Calculated properties

With DFT-r2SCAN, we obtain for the (001) face of PtS2 [Fd-3m] (12.5 Å thick layer) a calculated band gap of 0.24 eV. In experiments on bulk PtS2 (P-3m1), the band gap is 0.95 eV.
Calculations on Ta2Cr [I4/mmm] with DFT-r2SCAN yield a calculated band gap of 0.00 eV.
With DFT-HSE06, we obtain for the (11-20) surface of Pd2Ni2AgIn5 [P3m1] (8.8 Å film) a calculated band gap of 0.00 eV.
Calculations on a sheet of PbO [P63mc] (1-layer slab) with TASK yield a calculated band gap of 3.83 eV. Experiment gives bulk PbO (α-PbO litharge, tetragonal, P4/nmm) a band gap of 1.92 eV.
Calculations on the (110) face of MgW4Ir5 [P4/mmm] (3.9 Å thick layer) with DFT-HSE06 yield a calculated band gap of 0.00 eV.
Calculations on BN [P-6m2] with evGW0@r2SCAN yield a calculated band gap of 6.52 eV. Measurements on it find an optical gap of 6.04 eV (deep-UV cryogenic micro-photoluminescence of the exciton).
Calculations on the (0001) face of ilmenite-type ZnSnO3 [R-3] (18.7 Å thick layer) with HSE06@PBE yield a calculated band gap of 3.53 eV. As measured, bulk ZnSnO3 (R-3) has an optical gap of 3.7 eV (at an unstated temperature, by optical absorption).
With DFT-PBEsol, we obtain for Cd2OS [Pmmn] (remark: doubtful: the gap is so narrow that the bands may be crossed or inverted) a calculated band gap of 0.07 eV.
Calculations on AgTaO3 [P4/mbm] with GW (G0W0 from r2SCAN) yield a calculated band gap of 3.33 eV.
Calculations on In3Ga3P2Sb4 [C222] with DFT-r2SCAN (remark: doubtful: the gap is so narrow that the bands may be crossed or inverted) yield a calculated band gap of 0.07 eV.
With DFT-PBEsol, we obtain for a (10-10) film of Mg3La3PdIn2 (thickness: approx. 13 Å, indexing: ordered cell, substitution: Sn for outermost In) a calculated band gap of 0.00 eV.
With DFT-PBEsol, we obtain for the (11-20) face of RhPtCu2 [R3m] (4.0 Å thick layer) a calculated band gap of 0.00 eV.
Calculations on the (110) face of MnAgAl2 [P4/mmm] (7.9 Å thick layer) with DFT-PBEsol yield a calculated band gap of 0.00 eV.
Calculations on the (100) surface of CdHg4Se4Te [I-4m2] (4.4 Å film) with DFT-HSE06 yield a calculated band gap of 1.84 eV.
With DFT-PBEsol, we obtain for Sc4FeRuPd2 [P4/mmm] a calculated band gap of 0.00 eV.
Calculations on Cd4SeSPo2 [I-4] with WC yield a calculated band gap of 0.00 eV.
With DFT-HSE06, we obtain for the (11-20) surface of MgTi3O6 [R-3] (5.2 Å film) a calculated band gap of 1.61 eV.
With DFT-PBEsol, we obtain for a (001) film of Zr4NbC4 (approximately 9 Å thick, indexed in the unit cell of the ordered structure) a calculated band gap of 0.00 eV.
Calculations on LaYSb [P4/nmm] with DFT-HSE06 yield a calculated band gap of 0.00 eV.
Calculations on the (100) surface of HfNbAu [P4/nmm] (3.4 Å film) with DFT-HSE06 yield a calculated band gap of 0.00 eV.
With GW (G0W0 from r2SCAN), we obtain for a sheet of NaCN4H3O [Pmma] (1-layer slab) (remark: doubtful) a calculated band gap of 8.56 eV.
Calculations on the (110) face of Mg4AgIn5 [P4/mmm] (6.8 Å thick layer) with HSE03 yield a calculated band gap of 0.00 eV.
Calculations on CoPt4Zn [P4/mmm] with DFT-PBEsol yield a calculated band gap of 0.00 eV.
With WC, we obtain for the (11-20) face of La2AsSb [P63/mmc] (6.6 Å thick layer) (remark: doubtful: the gap is so narrow that the bands may be crossed or inverted) a calculated band gap of 0.02 eV.
Calculations on the (10-10) surface of Sc3Pt2Sn3 [P-62m] (6.4 Å film) with HISS yield a calculated band gap of 0.00 eV.
Calculations on Sc8SnGe3N2 [Amm2] with DFT-r2SCAN yield a calculated band gap of 0.00 eV.
Calculations on Hf3Mo2Pd [Cmmm] with LDA (VWN) yield a calculated band gap of 0.00 eV.
Calculations on the (100) face of Ti2TaGe2 [P4/mbm] (10.2 Å thick layer) with DFT-PBEsol yield a calculated band gap of 0.00 eV.
Calculations on Pd5CuGa6 [Cmmm] with DFT-HSE06 yield a calculated band gap of 0.00 eV.
With DFT-r2SCAN, we obtain for NiAg6Zn [P4/mmm] a calculated band gap of 0.00 eV.
Calculations on a sheet of GeSiS3 [P21/c] (2 layers) with DFT-HSE06 yield a calculated band gap of 3.07 eV.
With DFT-HSE06, we obtain for Ag2Cu3Al [P2/m] a calculated band gap of 0.00 eV.